First-principles data

Task: estimate the EAM (force field) result for ZrPdPt7 (Fmm2).
Answer: bulk modulus 207 GPa

Q: What does GGA-PBEsol give for Sc2HfCu (P4/mmm) (uniaxially strained by -0.5% along [001]) (remark: without LO-TO splitting)?
A: The highest zone-center phonon frequency is 198 cm-1.

Task: estimate the DD-r2SCANH result for hexagonal lanthanum(III) oxide (P-3m1).
Answer: computed smallest direct gap 6.105 eV
When La2O3 (C-form, Ia-3) is measured, the optical gap is 5.6 eV (film, onset of strong absorption, UV absorption edge).

Task: estimate the MACE-MPA-0 (machine-learned potential) result for CaMg2Cd3 (P4/mmm).
Answer: bulk modulus 33 GPa

Task: estimate the r2SCAN+D3(BJ) result for In2TeSe (Cm) (+3% uniaxial strain along [010], other dimensions held) (remark: doubtful: it relaxed to a cell whose proportions differ from the given one's by over 8%; without LO-TO splitting).
Answer: highest zone-center phonon frequency 203 cm-1

Q: What does SG4 give for ordered Sn0.25Si0.75 (Cmcm) (biaxial ε∥ = -2%, (001) plane)?
A: The volume is 22.3 Å³/atom.

Task: estimate the GGA-PBEsol result for FrMnBr3 (P63/mmc) (remark: not the ground state).
Answer: bulk modulus 15 GPa

Q: What does GGA-PBEsol give for Na2Hf2O5 (C2/m) (+1.5% uniaxial strain along [100])?
A: The computed smallest direct gap is 3.528 eV.

Q: What does DD-RSH-CAM give for LiSrP (P63/mmc)?
A: The computed band gap is 2.11 eV.

Q: What does r²SCAN give for cristobalite-type aluminum orthophosphate (I-4) (biaxial ε∥ = -3%, (001) plane)?
A: The volume is 14.7 Å³/atom.
Measurements on unstrained AlPO4 (P3221) find a volume of 12.88 Å³/atom (298 K, diffraction).

Q: What does LDA give for ordered BiSbSe0.5S0.5Te2 (P2/m)?
A: The volume is 29.5 Å³/atom.

Q: What does DD-r2SCANH give for Na2CdSnS4 (I-4)?
A: The computed band gap is 3.92 eV.

Task: estimate the WC result for Ga2AlBP4 (P3m1).
Answer: computed band gap 0.65 eV

Q: What does r²SCAN give for VMo2AlN4 (P3m1)?
A: The volume is 11.2 Å³/atom.

Q: What does vdW-DF-cx give for MoSbBi (I4/mmm) (at 2 GPa) (remark: doubtful)?
A: The density of states within about 0.2 eV of the Fermi level is 0.580 states/eV per atom.

Q: What does PET-OMat-S (machine-learned potential) give for CuSn2Sb (R-3m)?
A: The volume is 24.4 Å³/atom.

Q: What does GGA-PBEsol give for Sr3PBr3 (Pm-3m)?
A: The computed band gap is 1.36 eV.

Task: estimate the PET-OMat-S (machine-learned potential) result for NiCo3 (Pm-3m) (in the unit cell of MoCo3) (remark: without LO-TO splitting).
Answer: highest zone-center phonon frequency 216 cm-1

Task: estimate the LAK result for Hf3In (Pm-3n).
Answer: formation energy -0.06 eV/atom

Task: estimate the LDA result for MoV2N (P4/nmm).
Answer: density of states within about 0.2 eV of the Fermi level 0.695 states/eV per atom

Task: estimate the r²SCAN result for Ba2MgAl7 (P-4m2).
Answer: formation energy -0.26 eV/atom

Q: What does GGA-PBEsol give for In2PbCl6 (R3)?
A: The elastic constant C13 is 6.96 GPa, the elastic constant C33 is 16.53 GPa, the elastic constant C44 is 7.15 GPa, the Poisson's ratio (Hill average) is 0.309, the longitudinal speed of sound in a polycrystal is 1.857 km/s and the transverse speed of sound in a polycrystal is 0.976 km/s.

Q: What does r²SCAN give for Be2CdZn2Te5 (I-4m2)?
A: The static dielectric constant is 9.8.

Q: What does GGA-PBEsol give for RbScGeCl6 (P312) (-2.25% (10-10) biaxial strain, out-of-plane dimension fixed)?
A: The lowest optical phonon at the zone centre (negative if imaginary) is 16.55 cm⁻¹.